- Ta5C3Sb2 (R-3m, #166): DFT (r2SCAN) theoretical E_gap 0.00 eV
- ZrSn3S7Te (P3m1), on the lattice of TiSn3S7Te: DFT (LDA) theoretical E_gap 0.00 eV
- columbite-type SnO2, -2.4% uniaxial strain along [001]: HSEsol theoretical E_gap 3.16 eV [measured: SnO2 (Pbcn): band gap = 3.74 eV (film, optical transmission)]
- C4H10Br2CuN10 (P-1, #2), at 4 GPa: HSE06+D3(BJ) theoretical E_gap 2.99 eV
- ordered Al2Sn0.5Ge0.5Te (I-4, #82), +1.2% uniaxial strain along [110]: hybrid DFT (HSE06) theoretical E_gap 1.46 eV
- AlZn7Ca2 (P-4m2, #115), on the lattice of Sr2Zn7Al: DFT-PBEsol theoretical E_gap 0.00 eV
- ordered Mg0.4Zn0.6S0.2Se0.8 (R3m, #160): hybrid DFT (HSE06) theoretical E_gap 2.71 eV
- ordered Ga0.5Al0.5Bi (Fdd2, #43): HLE16 theoretical E_gap 0.00 eV
- ordered Hf3Sn0.5Si0.5 (Pm-3, #200), on the lattice of Hf6WSi: hybrid DFT (HSE06) theoretical E_gap 0.00 eV
- N (C2221, #20): HSE06+D3 theoretical E_gap 9.55 eV [measured: N2 (Pa-3): optical gap = 8.5 eV (film, 6 K, VUV absorption)]
- Al2CoFe (P4/mmm, #123), P4/mmm order with 67% unlike pairs: DFT (LDA) theoretical E_gap 0.00 eV
- Yb2PdPtSb2 (P-4m2): hybrid DFT (HSE06) theoretical E_gap 0.00 eV
- In4Ti2Ca (I4/mmm, #139): HISS theoretical E_gap 0.00 eV
- ordered In0.5Al0.5Sb0.5As0.5 (P3m1, #156): hybrid DFT (HSE06) theoretical E_gap 0.63 eV
- As4Te3 (R-3m, #166): DFT-PBEsol theoretical E_gap 0.00 eV
- Ga8Ni3CoY4 (Cm, #8): hybrid DFT (HSE06) theoretical E_gap 0.00 eV